First-principles data

## TbK2RbCl6 in R3, #146
r2SCAN results
atomic volume: 33.6 Å3/atom

## RuBe2 in P-62m
r2SCAN results
atomic volume: 10.5 Å3/atom

## Cu2ZrMg in Fm-3m, #225
r2SCAN results
atomic volume: 16.0 Å3/atom

## Pb2K2O3 in R-3m, #166
r2SCAN results
atomic volume: 22.7 Å3/atom
expt.: Pb2K2O3 (I213): volume 21.31 Å³/atom (diffraction)

## Pb3Ac4 in I-43d, #220
r2SCAN+rVV10 results
atomic volume: 38.5 Å3/atom

## PbPtCl6 in R-3m
r2SCAN+rVV10 results
atomic volume: 26.6 Å3/atom

## KBaNbO4 in Pnma
r2SCAN results
atomic volume: 18.9 Å3/atom

## Cs2HgTiCl6 in Fm-3m
r2SCAN+rVV10 results
atomic volume: 32.6 Å3/atom

## LaAuSn3 in I4mm
r2SCAN results
atomic volume: 27.1 Å3/atom

## hafnium titanate in P2/c, #13
r2SCAN results
atomic volume: 11.1 Å3/atom

## Rb2IO6N in Cm, #8
r2SCAN+rVV10 results
atomic volume: 17.0 Å3/atom

## CsNa2HSe2 in I4mm
r2SCAN results
atomic volume: 27.3 Å3/atom

## In2Sr in P63/mmc, #194
r2SCAN+rVV10 results
atomic volume: 29.2 Å3/atom

## HfGa5Sm3O14 in P1, #1
r2SCAN results
atomic volume: 12.4 Å3/atom

## Tl14CaSr in P4mm, #99
r2SCAN results
atomic volume: 29.6 Å3/atom

## CsAl2OF5 in Imma
HSE06 results
atomic volume: 13.3 Å3/atom